Simulation summary

According to PBEsol, MgAuIn (space group F-43m) (remark: without LO-TO splitting) has a highest-frequency Γ mode without LO–TO splitting of 208 cm⁻¹.
According to PBEsol, LiAu2Si (space group Fm-3m) has a mean density of states in a window of roughly ±0.2 eV centred on EF of 0.260 states/eV per atom, an avg. Fermi velocity vF of 9.760 10⁵ m/s, a G_VRH of 27.58 GPa, a Hill-averaged Young's modulus of 76.38 GPa, an elastic stiffness coefficient c11 of 124.1 GPa and an elastic stiffness coefficient c12 of 103.7 GPa.
According to PBEsol, Sn2PbSi5 (space group P-42m) (-1.5% axial strain in the [001] direction) has a frequency of the lowest Γ-point optical mode (negative values denote imaginary frequencies) of 50.04 cm⁻¹.
According to QSGW, zincblende beryllium sulfide (space group F-43m) ((110) in-plane biaxial strain of +2%) has a calculated lowest direct band-gap energy E_dir of 7.375 eV.
At the LC-ωPBE level, KLaSn2O6 (space group Imm2) (remark: without LO-TO splitting) shows a highest-frequency Γ mode without LO–TO splitting of 817 cm⁻¹.
At the SOGGA level, La3AuGa2 (space group P4/mmm) shows a mean density of states in a window of roughly ±0.4 eV centred on EF of 0.781 states/eV per atom.
At the PBEsol level, BaCaV2Ni2Sb4 (space group C222) shows an enthalpy of mixing ΔH_mix from the I-4m2 end members BaVNiSb2 and CaVNiSb2 of 15.71 meV/atom, a Poisson's ratio (Hill) of 0.346, a polycrystalline longitudinal sound velocity of 3.610 km/s, a speed of sound (shear waves, polycrystal) of 1.750 km/s and a Debye characteristic temperature from elastic data of 207.0 K.
At the HISS level, LaAlSe2 (space group Pmn2_1) shows a bulk modulus of 53 GPa.
At the optB88-vdW level, Zr2As (space group P-62m) shows a mean density of states in a window of roughly ±0.2 eV centred on EF of 0.886 states/eV per atom.
At the PBEsol level, Sr2RhGa (space group R3m) shows a calculated band gap Eg of 0.0 eV.
According to optB88-vdW, V6CuAu (space group Pm-3) has a spin polarization near the Fermi level of 16.37 % and a largest on-site spin moment of 0.265 Bohr magnetons.
According to PBEsol, lithium arsenide (space group Fm-3m) has a volume per atom of 14 Å3/atom. Experiment gives Li3As (P63/mmc) a volume of 16.27 Å³/atom (diffraction).
At the PBEsol level, bismuth oxytelluride (space group I4/mmm) ((110) in-plane biaxial strain of -1.6%) shows a mean density of states in a window of roughly ±0.2 eV centred on EF of 0.051 states/eV per atom, an elastic strain energy of 5.113 meV/atom and an average in-plane stress (tensile positive) of -2.676 GPa.
At the MACE-MPA-0 (machine-learned potential) level, Ba4Si3O10 (space group I4/mmm) shows a volume per atom of 13 Å3/atom.
At the r2SCAN+D3(BJ)-ATM level, BaMgLa2O5 (space group Immm) shows a conduction-band effective mass of 0.85 m_e.
At the rigid-ion Morse (force field) level, SnSi2O6 (space group Ima2) shows a frequency of the lowest Γ-point optical mode (negative values denote imaginary frequencies) of 29.40 cm⁻¹.
At the PBEsol level, SrZn2F6 (space group C2/m) ((001) in-plane biaxial strain of -2.4%) shows a low-frequency dielectric constant of 8.
At the LDA level, Zr2SSe3 (space group C2/m) (remark: doubtful: it includes the strain energy of another functional's geometry) shows a formation energy from the elements of -1.5 eV/atom.
According to HSE06, La2Ag2SiAl (space group P3m1) (remark: doubtful: it includes the strain energy of another functional's geometry) has a formation energy from the elements of -0.5 eV/atom.
According to LDA (VWN), magnesium iron hydride (space group Fm-3m) has a conduction-band effective mass of 0.85 m_e.
According to PBEsol, Ga4PAsSb2 (space group I-4) has a frequency of the lowest Γ-point optical mode (negative values denote imaginary frequencies) of 63.12 cm⁻¹, a direction-averaged lattice contribution to the thermal conductivity at 300 K of 17.32 W m⁻¹ K⁻¹, a κL (⊥ c, 300 K) of 17.76 W m⁻¹ K⁻¹, a lattice thermal conductivity in the c direction at 300 K of 16.44 W m⁻¹ K⁻¹ and an average κL at 300 K (isotopically pure) of 17.67 W m⁻¹ K⁻¹.
According to HISS, HgZn4Se3Te2 (space group R3m) has a conduction-band effective mass of 0.11 m_e.
At the PBEsol level, MgZn2Hg2Te5 (space group Imm2) shows a calculated lowest direct band-gap energy E_dir of 0.418 eV.
According to PBEsol, HfCuGa (space group Immm) has a volume per atom of 16 Å3/atom.